Formula & Symmetry & System & Functional & Volume [Å3/atom] & measured \\
\hline
BaSb₂O₄ & C2/c & - & r2SCAN+rVV10 & 17.3 & - \\
ScPtSi₂ & Pnma & - & r2SCAN & 17.0 & - \\
Cs₂Hg₃Te₂Se₂ & Iba2 & - & PBE & 38.1 & - \\
Ni₈Os₆Be₁₅ & Fm3̄m & no spin & r2SCAN & 9.4 & - \\
CaLuAgTe3 & Imm2 & - & r2SCAN & 29.9 & - \\
K₂CuO₂ & Immm & - & r2SCAN & 16.5 & - \\
magnesium silicon nitride (MgSiN₂) & R3̄m & - & HSE06 & 8.3 & - \\
Zn₂AlPN₄ & I4̄2m & - & r2SCANh & 10.3 & - \\
OH2Br2Cl & P1 & - & optB86b-vdW & 20.3 & - \\
Mn4Co15Ga4Al14 & R-3m & - & r2SCAN & 11.9 & - \\
Mg(ClO₃)₂·2H₂O & P2₁/c & - & r2SCAN+rVV10 & 10.7 & - \\
B₂CO & I4̄m2 & - & r2SCAN & 8.3 & - \\
lithium antimonate (LiSbO₃) & R3̄ & - & PBE & 11.9 & LiSbO3 (Pnna): volume = 10.78 Å³/atom (diffraction) \\
Li3PaSe4 & I4/mmm & - & r2SCAN+rVV10 & 21.5 & - \\
UMo₄Ir₁₅ & R3̄m & - & r2SCAN & 14.8 & - \\
Na₃Mn₂NiAs₃ & P4/nmm & - & r2SCAN & 19.6 & - \\
PrMn₂(AsO₄)₃ & C2/c & - & r2SCAN & 14.0 & - \\
CuGaI₂Br₂ & P4̄ & - & r2SCAN+rVV10 & 31.8 & - \\
Ba₂Fe₃As₄ & Ibam & - & r2SCAN & 23.7 & - \\
inverse spinel nickel ferrite & Imma & - & r2SCAN+U & 10.8 & - \\
La₂Fe₃Co₄ & R3̄m & - & PBE & 15.7 & - \\
WB₂PS₃ & P3̄m1 & - & r2SCAN+rVV10 & 15.0 & - \\
lead phosphate (Pb₃(PO₄)₂) & C2 & - & r2SCAN+rVV10 & 13.5 & Pb3(PO4)2 (C2/c): volume = 13.91 Å³/atom (298 K, diffraction) \\
Ce₃V₂N₇ & I4/mmm & - & r2SCAN & 11.9 & - \\
lithium orthovanadate (Li₃VO₄) & I4̄2m & - & r2SCANh & 10.4 & Li3VO4 (Pmn21): volume = 10.65 Å³/atom (diffraction) \\
cadmium orthogermanate (Cd₂GeO₄) & I4̄2d & - & r2SCAN & 14.4 & Cd2GeO4 (Pnma): volume = 13.54 Å³/atom (diffraction) \\
Ta₄VSb₄ & I4/m & - & r2SCAN & 20.7 & - \\
thorium monotelluride (ThTe) & Fm3̄m & - & r2SCAN+rVV10 & 31.3 & ThTe (Pm-3m): volume = 28.02 Å³/atom (diffraction) \\
Co₈S₇ & Amm2 & - & r2SCAN & 18.3 & - \\
BaNi₂Pb & P4mm & - & r2SCAN & 23.1 & - \\
Na₂SrCo(PO₄)₂ & P2₁/c & - & r2SCAN & 11.6 & - \\
RbReF₅ & P4/mmm & - & r2SCAN+rVV10 & 18.4 & - \\